DFT results

When In5C3P [P6_3mc, No. 186] is calculated with SevenNet-0 (machine-learned potential), the formation energy per atom is 0.7 eV/atom.

In experiments on NiO (Fm-3m), the ordered moment is 1.93 μB (for Ni). We ran LDA on rocksalt nickel oxide (alternating spin-up and spin-down (001) planes) and found that its density of states N(E) averaged over approximately E_F ± 0.4 eV is 0.974 states/eV per atom and its highest spin magnetic moment among all atomic sites is 0.000 μB.

We ran PBEsol on Cd5Mg2Te7 [R3m] and found that its mean atomic volume is 34 Å3/atom.

Experiment gives unstrained KNbO3 (P4mm) a volume of 12.98 Å³/atom (diffraction). When rhombohedral perovskite potassium niobate (-1.5% biaxial strain parallel to (11-20)) is calculated with r2SCAN, the mean atomic volume is 13 Å3/atom.